DFT results

According to r2SCAN+rVV10, chrysoberyl (BeAl2O4) has a net magnetization of 0.00 μ_B/atom. At the r²SCAN level, GaTiN2 (space group #156) (remark: the magnetic order is undecided) shows a largest atom-resolved magnetic moment of 0.21 μB, a magnetization of 0.01 T, a magnitude of the spin polarisation P at the Fermi energy of 1 % and a FM stabilisation energy against the most favourable competing order of 2 meV per magnetic atom. At the HSE level, Al2SeO6 (space group #150) shows a calculated energy band gap of 4.89 eV. At the r2SCAN+rVV10 level, ordered AlAs0.8P0.2 (space group #119) shows a calculated energy band gap of 0.00 eV. In experiments on MnF3 (C2/c), the volume is 12.55 Å³/atom (diffraction). According to HSE, MnF3 (space group #15) has a V/N of 13.6 Å³/atom. At the r2SCAN+rVV10 level, NbAsS5 (space group C2/m) shows a formation energy per atom of -0.59 eV per atom. According to r²SCAN, the (001) face of LiBSe2O8 (space group #81) has a surface energy of 0.51 J m-2. According to r²SCAN, MgAl2SiO6 (space group #148) has a mass per unit volume of 3.88 g/cm3 and a cohesive energy of 6.13 eV per atom. At the r²SCAN level, the (151) face of MnPd4H (space group #21) shows a surface energy of 1.34 J m-2. According to r²SCAN, Hf6Zr2C (space group #164) has a mass per unit volume of 11.32 g/cm3, a decomposition energy ΔEd (compound minus competing phases) of 28 meV/atom, a cohesive energy of 6.59 eV per atom and a density of states at the Fermi level of 0.57 per eV per atom. According to r2SCAN+rVV10, CsInTe2 (space group #15) has a formation energy per atom of -0.92 eV per atom. At the r2SCAN+rVV10 level, the (20-1) face of V5Te4 (space group #12) shows a surface energy of 0.42 J m-2. According to r2SCAN+D4, VWS8 (space group P1) has a V/N of 23.1 Å³/atom. At the r²SCAN level, AlSbSiO6 (space group #143) shows a mass per unit volume of 4.35 g/cm3, a decomposition energy ΔEd (compound minus competing phases) of 72 meV/atom and a cohesive energy of 5.57 eV per atom. Experiment gives TeO3 (R-3c) a formation enthalpy of -348 kJ/mol (298 K). According to the RPA on formation and cohesion (on r2SCAN's orbitals), β-TeO3 has a RPA-calculated E_form of -0.97 eV per atom and a RPA cohesive energy of 3.37 eV per atom. At the r2SCAN+rVV10 level, Si3S4 (space group #5) shows a formation energy per atom of -0.61 eV per atom.